Calculated properties

| formula | symmetry | system | functional | remark | result | measured |
|---|---|---|---|---|---|---|
| FeI2 | - | sheet | PW91 | - | average DOS within approximately ±0.2 eV of the Fermi level 1.078 states/eV per atom; spin polarization near the Fermi level -99.81 %; maximum spin magnetic moment on a single atom 3.305 μ_B | - |
| tetragonal Si1 W2 | I4/mcm, No. 140 | using the Ta2Si cell parameters | optB88-vdW | - | average DOS within approximately ±0.2 eV of the Fermi level 0.682 states/eV per atom | - |
| tetragonal Au1 Bi3 | P4/mmm, No. 123 | - | DFT-PBEsol | doubtful | average DOS within approximately ±0.2 eV of the Fermi level 0.413 states/eV per atom; mean magnitude of the group velocity on the Fermi surface 10.96 10⁵ m/s; structural energy difference relative to the Fm-3m form -3.04 meV per atom | - |
| rhombohedral Hg2 S1 Te1 | R3m, No. 160 | [11-20] axis strained uniaxially by -0.75% | optB88-vdW | - | average DOS within approximately ±0.2 eV of the Fermi level 0.090 states/eV per atom; total energy per atom referenced to zero strain 0.158 meV per atom; applied uniaxial stress (σ > 0 for tension) -0.215 GPa | - |
| WSi2 | Fm-3m | - | DFT-PBEsol | - | average DOS within approximately ±0.2 eV of the Fermi level 0.784 states/eV per atom; mean magnitude of the group velocity on the Fermi surface 4.841 10⁵ m/s; structural energy difference relative to the P6222 form 857.0 meV per atom | - |
| tetragonal Al2 As1 Sb1 | P4/mmm, No. 123 | - | WC | - | average DOS within approximately ±0.2 eV of the Fermi level 0.520 states/eV per atom; mean magnitude of the group velocity on the Fermi surface 6.396 10⁵ m/s | - |
| β-iron monoboride | - | - | revPBE | - | average DOS within approximately ±0.2 eV of the Fermi level 0.797 states/eV per atom; spin polarization near the Fermi level -61.65 %; maximum spin magnetic moment on a single atom 1.277 μ_B | ordered moment 1.1 μB (for Fe, 4 K, magnetisation) |
| rock salt indium(III) phosphide | Fm-3m, No. 225 | - | RPBE | - | average DOS within approximately ±0.2 eV of the Fermi level 0.564 states/eV per atom; mean magnitude of the group velocity on the Fermi surface 6.877 10⁵ m/s; energy relative to zinc blende 290.1 meV per atom | - |